Computed values

LiZn3SbO6 (R-3c)
functional: PBEsol
lattice parameter a: 9.133 Å
c: 10.61 Å
mass density: 5.468 g/cm3
⟨d_NN⟩: 1.979 Å

Sc2GaN3 (P-3m1)
functional: HSE03
theoretical E_gap: 1.50 eV

LiZnAlF6 (P312)
functional: LDA
theoretical E_gap: 5.60 eV

W2TiMoSe8 (Pmm2)
functional: rev-vdW-DF2
atomic volume: 21.3 A^3/atom

WMoSeTe2S (P3m1), +0.5% biaxial strain in the (0001) plane
functional: rev-vdW-DF2
remark: doubtful
effective mass of electrons: 0.90 m0

SnPb3TeSe3 (Cm)
functional: MACE-MPA-0 (machine-learned potential)
heat of formation: -0.49 eV/atom

Ru2CoAl3 (Pmmm)
functional: PBE
atomic volume: 13.0 A^3/atom

Cr5B3 (I4/mcm), -3.6% uniaxial strain parallel to [001]
functional: PBE
atomic volume: 9.0 A^3/atom
observed: unstrained Cr5B3 (I4/mcm): volume 9.91 Å³/atom (diffraction)

In3Al3AsSb5 (Pmm2)
functional: r2SCAN
atomic volume: 31.0 A^3/atom

HfTaSe4, two-dimensional crystal, strained +3% along both in-plane axes
functional: PBEsol+SOC
electron work function: 4.97 eV

SnSi5 (Cmc21)
functional: PBE
theoretical minimum direct band gap: 0.359 eV

scandium tantalate (P-4m2)
functional: LDA
heat of formation: -3.45 eV/atom